With r2SCAN+rVV10, we obtain for rhombohedral BiFeO3 [R3c] a maximum spin magnetic moment on a single atom of 3.874 Bohr magnetons. In the lab, BiFeO3 (R3c) shows an ordered moment of 3.75 μB (R3c, for Fe).
With AM05, we obtain for Mn2AgAuCu2Al2 [P-4m2] a maximum spin magnetic moment on a single atom of 3.643 Bohr magnetons.
With revPBE0, we obtain for the neutral point defect V_Sb (11-fold site) in Cs2Sb [Pnma] (48-atom simulation cell) (remark: doubtful: the result may have an error that comes from the set-up or the analysis) a maximum spin magnetic moment on a single atom of 0.073 Bohr magnetons.
With DFT (LDA), we obtain for CuMoO4-III [P-1] (remark: not the ground state; doubtful: the run may have ended in a false, metastable or unconverged electronic or spin state) a maximum spin magnetic moment on a single atom of 0.000 Bohr magnetons.
With HISS, we obtain for the point defect N_S in SrTlSCl [R3m] (substituted fraction x = 1/7) (remark: doubtful: differences from other cells or methods may come from unequal k-meshes, smearings or other settings) a maximum spin magnetic moment on a single atom of 0.822 Bohr magnetons.
With DFT-PBEsol, we obtain for the RaRhF6 (11-20) surface [R-3m] (3.8-Å-thick slab) a maximum spin magnetic moment on a single atom of 0.588 Bohr magnetons.
With DFT-r2SCAN, we obtain for the Rb2NaMnO4 (010) surface [P2_1/m] (14.9-Å-thick slab) a maximum spin magnetic moment on a single atom of 1.548 Bohr magnetons.
Calculations on thortveitite-type erbium disilicate with DFT-r2SCAN (remark: doubtful: the cell isn't fully relaxed) yield a maximum spin magnetic moment on a single atom of 2.921 Bohr magnetons. When it is measured, the ordered moment is 6.61 μB (C-type thortveitite, monoclinic, for Er, 0.32 K, neutron powder diffraction).
Calculations on Ti6V2FePt3N3 [C2/m] with DFT-HSE06 yield a maximum spin magnetic moment on a single atom of 2.837 Bohr magnetons.
With PBEsol+SOC, we obtain for the point defect In_Mo (site 1 of 2) in beta′-molybdenum trioxide [P2_1/c] (substituted fraction x = 1/8) a maximum spin magnetic moment on a single atom of 0.559 Bohr magnetons and a largest orbital moment magnitude on any atom of 0.006 Bohr magnetons.
With BLYP, we obtain for the neutral point defect V_Bi (site 1 of 2) in RbKSn2Bi2 [P3m1] (24-atom simulation cell) a maximum spin magnetic moment on a single atom of 0.212 Bohr magnetons.
Calculations on Cu-site vanadium in 3R-LaCuO2 (substituted fraction x = 1/8) with PBEsol+SOC (remark: doubtful: differences from other cells or methods may come from unequal k-meshes, smearings or other settings) yield a maximum spin magnetic moment on a single atom of 1.789 Bohr magnetons.
Calculations on the point defect Te_Al (site 1 of 2) in strontium dialuminate (SrAl4O7) [C2/c] (substituted fraction x = 1/8) with DFT-PBEsol (remark: doubtful: the result may have an error that comes from the set-up or the analysis) yield a maximum spin magnetic moment on a single atom of 0.181 Bohr magnetons.
With HSE12s, we obtain for MnRh2TeO8 [P2/m] a maximum spin magnetic moment on a single atom of 2.972 Bohr magnetons.
Calculations on LiGdO2 [Pnma] with HLE17 yield a maximum spin magnetic moment on a single atom of 6.642 Bohr magnetons.
Calculations on a (110) film of K2CuO2 (about 11 Å thick (on the ordered crystal's own axes), with Hg for the outermost Cu) with TM yield a maximum spin magnetic moment on a single atom of 0.366 Bohr magnetons.